Simulation summary

We ran GGA-PBE on tetragonal iron (I4/mmm) and found that its volume per atom is 10.8 Å³/atom. In experiments on Fe (Im-3m), the volume is 11.70 Å³/atom (8 K, diffraction).